First-principles data

Co3Cu4Al5 (space group Cmm2) / PET-OMat-S (machine-learned potential) / volume 13.2 Å³ per atom
BaCaTi2O6 (space group P4/mmm, #123), ε_[110] = +0.5%, uniaxial / r2SCAN meta-GGA / electron effective mass 0.62 electron masses
Pb3SnRu2O9 (space group P4/mmm) / MACE-MPA-0 (machine-learned potential) (remark: without LO-TO splitting) / highest zone-center phonon 705 cm⁻¹
InBiSb4Se6Te3, atomically thin sheet, strained +4.8% along both in-plane axes / DFT (PBE) (remark: doubtful) / ionization energy 5.39 eV
In2GaAlSb4 (space group P-4m2) / DFT (PBE) (remark: without LO-TO splitting) / highest zone-center phonon 300 cm⁻¹
Ta4Ru2C3N3 (space group P-62m), +1.5% biaxial strain in the (10-10) plane / DFT (PBE) (remark: doubtful) / density of states within about 0.4 eV of the Fermi level 0.563 states/eV per atom
ordered In0.5Ga0.5Te, atomically thin sheet / DFT-LDA (remark: doubtful) / electron affinity 4.17 eV
Mg2SnSiO6 (space group Cm, #8) / AM05 / formation energy -2.24 eV per atom
Cs2Pb2Cl3Br3 (space group P-4m2, #115) / PET-OMAD-S (machine-learned potential) / volume 38.0 Å³ per atom
TaWMo2Si8 (space group Cmm2, #35) / DFT (PBEsol) / lattice constant a 4.549 Å / lattice constant b 7.906 Å / lattice constant c 9.088 Å / density 7.940 g/cm³ / mean distance to the nearest neighbour 2.610 Å / shortest distance from Si to its first shell of neighbours 2.594 Å
ordered Ge0.25Si0.75O2 (space group P3m1, #156) / SevenNet-l3i5 (machine-learned potential) / volume 18.2 Å³ per atom
Hg2SSe (space group Cc) / Stillinger-Weber (force field) / volume 26.6 Å³ per atom
GeBi4Te7 (space group P-3m1, #164), external pressure of 4 GPa / r2SCAN+rVV10 (remark: without LO-TO splitting) / highest zone-center phonon 165 cm⁻¹
ordered GaAs0.8Sb0.2 (space group R3m, #160), (10-10) biaxial strain, ε = -1% / DFT (PBE) / energy relative to the unstrained cell 2.045 meV/atom / mean in-plane stress, positive in tension -1.233 GPa
Ba2HfPbO6 (space group P4/mmm, #123) / DFT (PBE) / volume 15.6 Å³ per atom
Sc2RuFeO6 (space group Pmm2, #25) / r2SCAN meta-GGA (remark: doubtful) / density of states within about 0.2 eV of the Fermi level 0.336 states/eV per atom / spin polarisation near the Fermi level -71.04 % / largest spin moment on one atom 3.720 μB
YSc6InN8 (space group Cmmm, #65) / PET-OMAD-S (machine-learned potential) / shear modulus (Hill average) 136.1 GPa / Young's modulus (Hill average) 330.4 GPa
cesium hexafluorotitanate (space group P-3m1, #164), (0001) biaxial strain, ε = -1.5% / PET-OMat-S+D3(BJ) (machine-learned potential) / volume 18.5 Å³ per atom; vs experiment: unstrained Cs2TiF6 (P-3m1): volume 18.59 Å³/atom (295 K, diffraction)
vanadium dioxide (space group P4_2/mnm, #136), in the SnO2 lattice / DFT (PBEsol) / lowest optical phonon at the zone centre (negative if imaginary) -384.0 cm⁻¹
B2NP (space group R3m, #160), (0001) biaxial strain, ε = +2% / DFT-LDA / volume 8.9 Å³ per atom
ordered Hf0.5Zr0.5N (space group P4/mmm, #123) / DFT-LDA / density of states within about 0.2 eV of the Fermi level 0.299 states/eV per atom / mean Fermi velocity 10.34 10⁵ m/s
Zr4Co7Ge6 (space group Im-3m, #229) / LAK / density of states within about 0.4 eV of the Fermi level 0.407 states/eV per atom
Ga2NAs (space group P3m1, #156), (0001) biaxial strain, ε = +2.4% / DFT (PBEsol) / density of states within about 0.2 eV of the Fermi level 0.136 states/eV per atom / energy relative to the unstrained cell 10.95 meV/atom / mean in-plane stress, positive in tension 4.244 GPa
ScAlN2 (space group Cm) / r2SCAN+D3(BJ) / calculated band gap 1.20 eV